We ran r2SCAN on SnNi<sub>2</sub>Sb (#166) (constrained to the Au<sub>2</sub>SnSb lattice) and found that its electronic DOS in a window of about ±0.2 eV centered on the Fermi energy is 0.669 states/eV per atom and its mean magnitude of the group velocity on the Fermi surface is 5.427 10⁵ m/s. When LaSrPSe (#160) is calculated with MS2, the heat of formation is -1.88 eV/atom. We ran PBEsol on LuInSe2 (Cm) (remark: doubtful: it relaxed to a cell whose proportions differ from the given one's by over 8%) and found that its average volume per atom is 26.3 Å3/atom. When MgAg2Zn3 (P6/mmm) is calculated with r2SCAN+rVV10, the average volume per atom is 16.9 Å3/atom. When SnAgY<sub>2</sub> (#225) is calculated with TPSS, the heat of formation is -0.58 eV/atom. We ran r2SCAN+SOC on PbThCs<sub>2</sub>SeS<sub>3</sub> (#6) and found that its calculated direct band gap is 2.372 eV. We ran HISS on MnCo3Ga4 (P4/mmm) (remark: doubtful; without LO-TO splitting) and found that its highest Γ-point phonon frequency is 210 cm^-1. When RuW<sub>5</sub>N<sub>6</sub> (#187) is calculated with PBEsol, the min. optical phonon freq. at Γ (imag. as negative) is -181.4 cm^-1. We ran Stillinger-Weber (force field) on cubic HgTe (#216) (-1% [110] uniaxial strain) and found that its strain energy is 0.431 meV atom⁻¹ and its uniaxial stress (+ tensile, − compressive) is -0.408 GPa. When AgPdSrBa (#38) ((001) in-plane biaxial strain of +1%) is calculated with r2SCAN, the min. optical phonon freq. at Γ (imag. as negative) is 60.57 cm^-1. When RuTaSb (#216) (+3.6% [001] uniaxial strain) is calculated with PBEsol, the calculated direct band gap is 1.729 eV. When wurtzite InSb (P63mc) (-3% biaxial strain in the (0001) plane) is calculated with B3PW91 (remark: doubtful: the run may have ended in a false, metastable or unconverged electronic or spin state), the calculated bandgap is 0.00 eV. As measured, unstrained InSb (cubic, F-43m) has a band gap of 0.18 eV (300 K). When NiIrFe (#107) is calculated with PBEsol, the net spin moment is 0.90 Bohr magnetons per atom. We ran PBEsol on Ag<sub>4</sub>SiGeSeS<sub>5</sub> (#8) and found that its average volume per atom is 21.7 Å3/atom. We ran PBEsol on SnGeSSe (#160) ((0001) in-plane biaxial strain of +1.5%) and found that its calculated bandgap is 0.40 eV. When ZnCo<sub>2</sub>TiGe<sub>2</sub> (#164) (constrained to the ScCo<sub>2</sub>ZnGe<sub>2</sub> lattice) is calculated with r2SCAN, the ρ<sub>ph</sub>(300 K) in the ab plane is 43.11 μΩ-cm, the ρ<sub>c</sub> (phonon-limited, 300 K) is 44.90 μΩ-cm, the electron-phonon coupling strength λ is 0.373 and the electron MFP at 300 K is 4.025 nm. When MgS (R3m) is calculated with PBEsol, the average volume per atom is 22.6 Å3/atom. Experiment gives MgS (Fm-3m) a volume of 17.61 Å³/atom (diffraction). When Sc2NiTl (P4/mmm) is calculated with PBEsol, the elastic-constant Debye temperature T<sub>D</sub> is 293.8 K. When PbNi<sub>2</sub>Ti (#225) is calculated with MACE-MPA-0 (machine-learned potential), the average volume per atom is 15.2 Å3/atom. When InHgMoF<sub>6</sub> (#149) (constrained to the MoZnInF<sub>6</sub> lattice) is calculated with mBEEF, the max. atomic spin moment m<sub>s</sub> is 2.602 μ_B. We ran PET-OMat-S (machine-learned potential) on Ba3SrAg4Se6 (Cm) (-1.5% biaxial strain in the (100) plane, other dimensions held) (remark: without LO-TO splitting) and found that its highest Γ-point phonon frequency is 171 cm^-1. We ran PET-OMAD-S (machine-learned potential) on SnInAg (#46) and found that its shear modulus (VRH average) is 19.52 GPa, its VRH Young's modulus is 53.15 GPa, its ν (Hill average) is 0.362, its longitudinal acoustic velocity (polycrystalline average) is 3.249 km s⁻¹, its polycrystalline shear wave velocity is 1.512 km s⁻¹ and its elastic-constant Debye temperature T<sub>D</sub> is 180.6 K. We ran rev-vdW-DF2 on AgSn (P2/m) (remark: doubtful: it includes the strain energy of another functional's geometry) and found that its heat of formation is 0.15 eV/atom. When Cu<sub>4</sub>Sc<sub>3</sub>YSi<sub>4</sub> (#12) is calculated with r2SCAN (remark: doubtful: the cell and its end members may not have kept one structure), the mixing energy relative to YCuSi and ScCuSi in the P63/mmc structure is 10.3 meV atom⁻¹. We ran PBEsol on SnMgLi<sub>2</sub>Te<sub>4</sub> (#10) and found that its heat of formation is -0.61 eV/atom. When GaTi<sub>2</sub>HfB (#123) is calculated with BEEF-vdW, the bulk modulus B<sub>0</sub> is 128 GPa. We ran r2SCAN+rVV10 on tetragonal ZnPbSb2 (I-42d) and found that its calculated bandgap is 0.00 eV. We ran PBEsol on InMg<sub>2</sub>Sr (#216) and found that its shear modulus (VRH average) is 18.83 GPa, its VRH Young's modulus is 47.63 GPa, its C<sub>11</sub> is 48.58 GPa, its C<sub>12</sub> is 26.42 GPa, its C<sub>44</sub> is 26.85 GPa and its ħω_p (directional average) is 4.986 eV. When Pb<sub>3</sub>Mg<sub>2</sub>S<sub>3</sub>Se<sub>2</sub> (#166) is calculated with HSE06, the min. optical phonon freq. at Γ (imag. as negative) is 34.16 cm^-1. When AgPCO (P21/m) is calculated with rVV10, the conduction-band effective mass is 0.74 m₀. When TaLuN<sub>2</sub> (#194) is calculated with PET-MAD-S 1.6 (machine-learned potential), the average volume per atom is 11.6 Å3/atom. We ran r2SCAN+D3(BJ)-ATM on CuRhZrSc (#216) (pressurized to 3 GPa) and found that its average volume per atom is 16.7 Å3/atom.